First-principles data

| compound | space group | system | theory | result | experiment |
|---|---|---|---|---|---|
| TaTiN2 | P-6m2, hexagonal | - | PET-OMat-S (machine-learned potential) | E_form -1.44 eV atom⁻¹ | - |
| dyscrasite (Ag3Sb) | Pmm2, orthorhombic | - | PET-MAD-S 1.6 (machine-learned potential) | atomic volume 19.8 A^3/atom | volume 18.93 Å³/atom (diffraction) |
| YAlN2 | P3m1 | +3% biaxial strain in the (0001) plane, other dimensions held | MACE-MPA-0+D3(BJ) (machine-learned potential) | total energy per atom referenced to zero strain 20.49 meV per atom; half-trace of the in-plane stress tensor (compression negative) 7.106 GPa | - |
| rock-salt zinc(II) oxide | Fm-3m, cubic | - | HSE06@PBE | theoretical energy gap 2.72 eV | ZnO (wurtzite, P63mc): band gap 3.4 eV (300 K) |
| δ-hafnium mononitride | - | - | DFT-PBEsol | lattice parameter a 4.502 Å; crystal density 14.02 g/cm3; average nearest-neighbor distance 2.251 Å | a = 4.5 Å (NaCl type), density 13.936 g/cm³ (NaCl type, powder, 302 K, X-ray diffraction) |
| ZnCa2N2 | I4/mmm, tetragonal | +1.6% biaxial strain in the (001) plane | DFT-PBEsol | atomic volume 16.1 A^3/atom | unstrained ZnCa2N2 (I4/mmm): volume 16.26 Å³/atom (diffraction) |
| InB3N4 | P-43m, cubic | -0.75% biaxial strain in the (001) plane | DFT-PBE | theoretical energy gap 3.35 eV | - |
| half-Heusler TiCoAs | F-43m | - | DFT-PBEsol | static relative permittivity 29.1 | - |